rutile TiO2 (P42/mnm), +0.75% biaxial strain in the (001) plane | DFT-PBEsol | volume per atom 10.5 A^3/atom [measured: unstrained TiO2 (P42/mnm): volume 10.39 Å³/atom (300 K, diffraction)]
Ge$_{2}$Bi$_{2}$Se$_{5}$ (P$\bar{3}$m1) | r2SCAN+rVV10 | volume per atom 25.9 A^3/atom
NbSF$_{2}$ (P4/mmm), -1.5% equibiaxial strain in (001) | SevenNet-l3i5 (machine-learned potential) | volume per atom 19.8 A^3/atom
Mn$_{2}$CoNiSb$_{2}$ (R3m), -0.8% equibiaxial strain in (11$\bar{2}$0) | MACE-MPA-0 (machine-learned potential) | volume per atom 16.9 A^3/atom
ordered Hf$_{0.5}$Zr$_{0.5}$O$_{2}$ (Cmmm) | MACE-MPA-0 (machine-learned potential) | volume per atom 13.0 A^3/atom
CrFeHgZn (P4mm), under an applied pressure of 6 GPa | RPBE (remark: not the ground state; doubtful: it relaxed to a cell whose proportions differ from the given one's by over 8%) | volume per atom 15.4 A^3/atom
Au$_{4}$VO$_{4}$ (I$\bar{4}$2m), uniaxially strained by +2% along [001] | MACE-MPA-0 (machine-learned potential) | volume per atom 16.1 A^3/atom
ScAlZrO5 (Amm2), at 6 GPa | MS2 | volume per atom 12.0 A^3/atom